monoclinic Zn₂InAl₃O₈ (Cm) | MACE-MPA-0 (machine-learned potential) | lowest optical phonon at the zone centre (negative if imaginary) 96.93 cm⁻¹
orthorhombic CdVO₃ (Cmmm) | LDA | lowest optical phonon at the zone centre (negative if imaginary) -186.6 cm⁻¹
InTe (R3m), on the lattice of InSe | PBE+D3(BJ) | lowest optical phonon at the zone centre (negative if imaginary) 36.55 cm⁻¹
rhombohedral SiGe (R-3m), under biaxial strain of +2% in the (0001) plane | Tersoff (force field) | lowest optical phonon at the zone centre (negative if imaginary) 137.5 cm⁻¹
rhombohedral NaLiTa₂O₆ (R32) | MACE-MPA-0 (machine-learned potential) | lowest optical phonon at the zone centre (negative if imaginary) -144.8 cm⁻¹
orthorhombic TaNb (Cmmm), at the lattice parameters of TaW | GGA-PBE | lowest optical phonon at the zone centre (negative if imaginary) 121.9 cm⁻¹
orthorhombic TiNbSe₄ (Cmmm) | MACE-MPA-0 (machine-learned potential) | lowest optical phonon at the zone centre (negative if imaginary) 23.94 cm⁻¹
orthorhombic SnSi₃ (Fmm2), shear strain of +5.4% between the [100] and [001] directions | GFN1-xTB (tight binding) | lowest optical phonon at the zone centre (negative if imaginary) 76.29 cm⁻¹
tetragonal MgZnO₂ (P4/mmm), uniaxial [110] strain of -0.8% | GGA-PBE | lowest optical phonon at the zone centre (negative if imaginary) 176.7 cm⁻¹ | mean electronic relative permittivity 4.298
rhombohedral Sc₂CS (R3m), at the lattice parameters of Ga₂CS | LDA (remark: doubtful) | lowest optical phonon at the zone centre (negative if imaginary) -110.7 cm⁻¹
Pb2TiSnO6 (I4mm) | SevenNet-l3i5 (machine-learned potential) | lowest optical phonon at the zone centre (negative if imaginary) -63.45 cm⁻¹
trigonal ZrMoN₂ (P-3m1) | GGA-PBEsol | lowest optical phonon at the zone centre (negative if imaginary) 179.2 cm⁻¹
tetragonal AlZrCN (P4/mmm), under biaxial strain of -1.5% in the (001) plane | PET-OMAD-S (machine-learned potential) | lowest optical phonon at the zone centre (negative if imaginary) 44.77 cm⁻¹
zinc-blende GaP (F-43m), +1% biaxial strain in the (110) plane | PET-OMAD-S (machine-learned potential) | lowest optical phonon at the zone centre (negative if imaginary) 338.2 cm⁻¹
trigonal HgMg₃S₃Se (P3m1) | PET-OMat-S+D3(BJ) (machine-learned potential) | lowest optical phonon at the zone centre (negative if imaginary) 29.49 cm⁻¹
α-quartz GeO2 (P3221), -0.75% uniaxial strain along [1-100] | GGA-PBEsol | lowest optical phonon at the zone centre (negative if imaginary) 117.6 cm⁻¹ | mean electronic relative permittivity 3.184 | long-wavelength refractive index (mean over directions) 1.784 [measured: unstrained GeO2 (P42/mnm): electronic permittivity = 4.4 (along c); unstrained GeO2 (crystalline, 4-coordinated Ge, P3121): refractive index = 1.708 (at 589 nm, mean over crystal directions if anisotropic)]